DFT results

Q: What does r2SCAN+rVV10 give for BiNbSe2 in P-6m2?
A: The V/N is 23 Å³ per atom.

Task: estimate the optB86b-vdW result for TeSe$_5$ in P2, No. 3.
Answer: V/N 26 Å³ per atom

Task: estimate the PBEsol result for LuAcS$_3$ in Pnma, No. 62.
Answer: V/N 23 Å³ per atom

Q: What does r2SCAN give for sodium cyanate in R3m, No. 160?
A: The V/N is 14 Å³ per atom.
In experiments on it, the volume is 13.93 Å³/atom (diffraction).